Calculated properties

AgCrSeTe (space group R3m), (0001) plane strained biaxially by -1.5%; DFT-LDA (remark: doubtful: it includes the strain energy of another functional's geometry); energy relative to the unstrained structure -2.355 meV/atom
Pb2CoWS6 (space group Fm-3m), at 8 GPa; GGA-PBE; lattice parameter a 9.115 Å; density ρ 7.452 g/cm³; mean NN distance 2.435 Å; mean bond length between the Pb site and its 12 nearest neighbours 3.223 Å
Ge2STe (space group Cm), (001) plane strained biaxially by -1%; GGA-PBEsol (remark: doubtful: the gap is so narrow that the bands may be inverted); electron band mass 0.10 m_0
InGaSe2, sheet, +0.75% biaxial strain in its plane; PET-MAD-S 1.6+D3(BJ) (machine-learned potential) (remark: without LO-TO splitting); highest phonon wavenumber at q = 0 (without LO–TO splitting) 268 cm^-1
O6Si2Sn (space group C222); r²SCAN (remark: doubtful: it includes the strain energy of another functional's geometry); formation energy -2.41 eV atom⁻¹
Si3As4 (space group P31c), -2.4% biaxial strain in the (0001) plane; GGA-PBEsol; energy relative to the unstrained structure 8.521 meV/atom; mean in-plane stress σ∥ (positive = tensile) -2.501 GPa
tetragonal chromium monoboride, -1.5% uniaxial strain parallel to [100]; GGA-PBEsol; mean atomic volume 8.1 A^3/atom [experiment: unstrained CrB (Cmcm): volume = 8.50 Å³/atom (diffraction)]
GeO4Si (space group Pmn2_1), (001) plane strained biaxially by +2.4%; GGA-PBEsol; electron band mass 0.34 m_0